Simulation summary

* Zn₂Cr₃N [No. 213]: DFT (r2SCAN) heat of formation -0.27 eV atom⁻¹
* RhIrIn2 [Pmmm]: DFT (r2SCAN) DOS at EF with SOC 0.30 per eV per atom
* IrRuMgBa₃O₉ [No. 164], recoil-free γ-ray resonance absorption by ruthenium-99: DFT (r2SCAN) ruthenium isomer shift referenced to metallic ruthenium 0.03 mm/s, Ru Mössbauer quadrupole coupling constant e²qQ -0.07 mm/s, Vzz(Ru) -0.86 ×10²¹ V/m², ruthenium electric field gradient (EFG) asymmetry parameter 0.42
* Bi₄O₇ [No. 2]: DFT (r2SCAN) shear elastic modulus 41.1 GPa, Young's modulus 105 GPa, Poisson ratio (ν) 0.28, mass per unit volume 9.15 g/cm^3, inverse volume compressibility 75.6 GPa, elastic anisotropy index Aᵁ 0.76 [observed: bulk modulus 101 GPa (synchrotron powder XRD in a diamond anvil cell)]
* Sr2IrPd3As4 [P-4m2]: DFT (r2SCAN) free-carrier plasma frequency 3.94 eV, rms Fermi velocity ⟨v_F²⟩^(1/2) 4.45 ×10⁵ m/s, interconnect figure of merit ρλ 16.4 ×10⁻¹⁶ Ω m², smallest principal plasma frequency 1.58 eV, highest plasma frequency ωp in any direction 4.70 eV, best-axis ρλ 11.8 ×10⁻¹⁶ Ω m²
* C₁₄H₁₄O₃ [No. 2]: r²SCAN+rVV10 V/N 8.3 Å3/atom
* Ta₂Ac₃N₅S₂ [No. 139]: hybrid DFT (HSE06) calculated band-gap energy 1.11 eV
* Sn₂Ti₆S [No. 189]: DFT (r2SCAN) shear elastic modulus 59.0 GPa, Young's modulus 153 GPa, Poisson ratio (ν) 0.30, mass per unit volume 5.98 g/cm^3, inverse volume compressibility 128 GPa, elastic anisotropy index Aᵁ 0.55
* Zn₃IrLa [No. 63]: DFT (r2SCAN) 3d orbital population per Zn atom (occupied states) 10, occupied Zn 3d band center relative to the Fermi level -7.43 eV
* Ra2BiTaO6 [C2/m]: DFT (r2SCAN) me* at 14° from the (100) plane normal 0.67 mₑ, electron effective mass at 14° from the c axis 0.82 mₑ, electron mass parallel to the b-axis 0.85 mₑ
* Hf₃B₄ [No. 71]: DFT (r2SCAN) minimum B–B interatomic distance 1.83 Å, Hf–B nearest-neighbor distance 2.48 Å
* ThCr2Si2-type SrPd2Sb2 [I4/mmm]: DFT (r2SCAN) absorptive part of the interband relative permittivity at 3 eV 9.8, absorptive part of the interband relative permittivity at 5 eV 6.8